- InO (I4/mmm): PET-OMat-S+D3(BJ) (machine-learned potential) volume 18.6 Å^3/atom
- TiCu2Al (Fm-3m), -1.6% biaxial strain in the (001) plane: HSE06 hybrid DFT volume 13.4 Å^3/atom; vs expt.: unstrained TiCu2Al (Fm-3m): volume = 13.66 Å³/atom (diffraction)
- MgAuZn2 (I4/mmm): BEEF-vdW volume 16.9 Å^3/atom
- ordered Mg0.75Cd0.25Te (P-43m), ε_[111] = -0.5%, uniaxial: OFR2 volume 33.1 Å^3/atom
- GaIn2YN4 (Pm): r²SCAN+SOC volume 15.0 Å^3/atom
- SnNiSc (P6_3mc): PET-OMat-S (machine-learned potential) volume 18.4 Å^3/atom; vs expt.: SnNiSc (Pnma): volume = 18.03 Å³/atom (diffraction)
- LaSeO3Cl (P21/m): r²SCAN+D3(BJ)-ATM volume 23.3 Å^3/atom
- Mo9VTi2 (Immm): HSE06 hybrid DFT volume 15.1 Å^3/atom
- Ag3AuLa2 (Pmm2), 1 GPa: PET-OMat-S (machine-learned potential) volume 24.4 Å^3/atom
- antiperovskite SnSr3O (Pm-3m): DFT-LDA volume 25.4 Å^3/atom
- Ag2Hf2ScY (P-1): HSE06 hybrid DFT volume 22.4 Å^3/atom
- Ag2AuPt (R3m): GGA-PBEsol volume 16.2 Å^3/atom
- CuSiSO2 (Pmc2_1): rVV10 volume 14.8 Å^3/atom
- SrS (P6_3/mmc): PET-OMAD-S+D3(BJ) (machine-learned potential) volume 25.9 Å^3/atom; vs expt.: SrS (Fm-3m): volume = 27.14 Å³/atom (diffraction)
- MnO (Cmc2_1): HSE12s (remark: doubtful: it relaxed to a cell whose proportions differ from the given one's by over 8%) volume 13.3 Å^3/atom; vs expt.: MnO (Fm-3m): volume = 10.99 Å³/atom (diffraction)
- Zr2ZnSi2 (C2/c): r2SCAN meta-GGA volume 16.8 Å^3/atom